Calculated properties

Mo5O14Cl2 [P21] by r²SCAN+rVV10 -> density 4.11 g/cm³, energy above competing phases 8 meV/atom, cohesive energy 5.44 eV/atom
Rb2CuPd2S4 [Fmmm] by r²SCAN+rVV10 -> computed band gap 0.45 eV
Cu2TaO3 [Cmcm, orthorhombic] by DFT (r2SCAN) -> volume 12.9 Å³/atom
AgCo2InTe6 [R-3m] by r²SCAN+rVV10 -> net moment 0.00 μB/atom
CoPd5Se4 [I222] by DFT (r2SCAN) -> shear modulus 33 GPa, Young's modulus 91 GPa
Zn2In2Se5 [C2, monoclinic] by r²SCAN+rVV10 -> volume 25.9 Å³/atom
Mg3MnVO5 [Cm] by r²SCAN+U -> shear modulus 112 GPa, Young's modulus 275 GPa
CaNb6Ga [Cmcm] by DFT (r2SCAN) -> energy of formation -0.11 eV/atom
NaCaBi [P4/nmm, tetragonal], type: half-Heusler by the RPA on a second structure type (on r²SCAN's orbitals) -> relative energy of the half-Heusler form by the RPA 8 meV per atom, absolute RPA energy difference from the half-Heusler form 8 meV per atom
Fe6Rh2Pt [P-3m1, trigonal] by DFT (r2SCAN) -> bulk modulus 201 GPa
VWSiO5 [C2/c, monoclinic] by hybrid DFT (HSE06) -> computed least direct gap 1.30 eV, density 5.97 g/cm³, energy above competing phases 165 meV/atom
Ca2ZrO3 [P21/m, monoclinic] by DFT (r2SCAN) -> energy of formation -2.97 eV/atom
FeTiAsSe2 [P63/mmc, hexagonal] by r²SCAN+rVV10 -> net moment 0.38 μB/atom
Bi2HgSe4 [R-3m, rhombohedral] by r²SCAN+rVV10 -> density 8.11 g/cm³, energy above competing phases 36 meV/atom, cohesive energy 2.73 eV/atom
MgScTiS4 [Pm] by DFT (r2SCAN) -> energy of formation -1.82 eV/atom
PdZrO3 [P21, monoclinic] by DFT (r2SCAN) -> energy of formation -2.40 eV/atom
Ruddlesden-Popper Sr3Mo2O7 by r²SCAN+rVV10 -> energy of formation -2.76 eV/atom
La12Cu5Si3BSe12S16 [P1, triclinic] by rev-vdW-DF2 -> volume 23.0 Å³/atom
EuYBiAuO6 [P1, triclinic] by DFT (r2SCAN) -> energy of formation -2.15 eV/atom
Al2Te2S [P21/c, monoclinic] by r²SCAN+rVV10 -> net moment 0.00 μB/atom
La4SbO4I [C2/m, monoclinic] by DFT (r2SCAN) -> density 6.32 g/cm³, energy above competing phases 10 meV/atom, cohesive energy 6.21 eV/atom
GaHfSbO6 [P321] by r²SCAN+rVV10 -> energy of formation -2.52 eV/atom
Al2ZrO5 [Cmcm, orthorhombic] by DFT (r2SCAN) -> net moment 0.00 μB/atom
Ca2IrO4 [Pbam] by DFT (r2SCAN) -> volume 12.4 Å³/atom; vs experiment: Ca2IrO4 (P-62m): volume = 11.70 Å³/atom (diffraction)